First-principles data

compound, symmetry, system, expt., functional, remark, result
FrNa2Cu3P2, R-3m, "neutral P-on-Cu antisite, 32-atom cell", -, optB86b-vdW, -, calculated widest DOS gap near the Fermi level E_F 0.336 eV; calculated energy separation between the highest filled and lowest empty states 0.000 eV
La2PbCl2, P-3m1, "neutral Cl vacancy, 30-atom host supercell", -, rVV10, -, calculated widest DOS gap near the Fermi level E_F 0.290 eV; calculated energy separation between the highest filled and lowest empty states 0.000 eV
SrGa2B2O7, Cmcm, "neutral Ga interstitial, 48-atom cell", -, DD-r2SCANH, doubtful, calculated widest DOS gap near the Fermi level E_F 2.982 eV
ordered ZnSe0.5Te0.5, Cm, "neutral Li interstitial, 36-atom host supercell", "undoped ZnSe0.5Te0.5 (alloy, F-43m): band gap 2.3 eV", hybrid DFT (HSE06), -, calculated widest DOS gap near the Fermi level E_F 1.961 eV; calculated energy separation between the highest filled and lowest empty states 0.000 eV
Mg3V2O8, Cmce, "W-on-vanadium substitution, 1-in-4 replacement", "undoped Mg3V2O8 (Cmce): optical gap 3.85 eV (fundamental absorption boundary, optical absorption)", hybrid DFT (HSE06), -, calculated widest DOS gap near the Fermi level E_F 2.474 eV; calculated energy separation between the highest filled and lowest empty states 2.344 eV; total magnetic moment per cell 1 Bohr magnetons; largest local magnetic moment (spin contribution) 0.784 Bohr magnetons
8H-ZnS, -, "Ir-on-Zn substitution (site 4 of 4), 1-in-24 replacement", "undoped ZnS (8H, P63mc): band gap 3.83 eV", vdW-DF2, -, calculated widest DOS gap near the Fermi level E_F 0.217 eV; calculated energy separation between the highest filled and lowest empty states 0.217 eV
post-perovskite MgGeO3, -, -, "MgGeO3 (Pbca): optical gap 5.68 eV (polycrystal, 295 K, diffuse reflectance)", vdW-DF3-opt2, -, calculated widest DOS gap near the Fermi level E_F 2.820 eV; calculated energy separation between the highest filled and lowest empty states 2.820 eV
Cs2ZrO3, Cmcm, "neutral Cs vacancy, 36-atom host supercell", -, hybrid DFT (HSE06), -, calculated widest DOS gap near the Fermi level E_F 5.245 eV; calculated energy separation between the highest filled and lowest empty states 0.090 eV; total magnetic moment per cell 1 Bohr magnetons; largest local magnetic moment (spin contribution) 0.188 Bohr magnetons
Ca2Nb2O7, Fd-3m, "Sn-on-Nb substitution, 1-in-8 replacement", undoped Ca2Nb2O7 (phase not stated): band gap 4.3 eV (powder), hybrid DFT (HSE06), -, calculated widest DOS gap near the Fermi level E_F 3.067 eV; calculated energy separation between the highest filled and lowest empty states 0.000 eV; total magnetic moment per cell 1 Bohr magnetons; largest local magnetic moment (spin contribution) 0.246 Bohr magnetons
Fr2SiCl6, Fm-3m, "I-on-Cl substitution, 1-in-24 replacement", -, hybrid DFT (HSE06), doubtful: the cell isn't fully relaxed, calculated widest DOS gap near the Fermi level E_F 3.949 eV; calculated energy separation between the highest filled and lowest empty states 3.949 eV
Cd5ZnS5Te, P3m1, "neutral S vacancy (site 2 of 5), 36-atom host supercell", -, B3PW91, -, calculated widest DOS gap near the Fermi level E_F 1.215 eV; calculated energy separation between the highest filled and lowest empty states 1.215 eV
ordered HfSn0.5Ge0.5O4, Pm, "Ga-on-Sn substitution, 1-in-4 replacement", -, DFT (PBEsol), -, calculated widest DOS gap near the Fermi level E_F 2.281 eV; calculated energy separation between the highest filled and lowest empty states 0.000 eV